Formula; Symmetry; Functional; Result; observed
WB₂; R3̄m, No. 166; HSE12s+SOC; volume 9.0 Å³/atom; WB2 (P6/mmm): volume = 8.03 Å³/atom (diffraction)
Y₂Cu₃Zn; Cm, No. 8; GGA-PBEsol; phonon-limited resistivity at 300 K 35.7 μΩ cm; -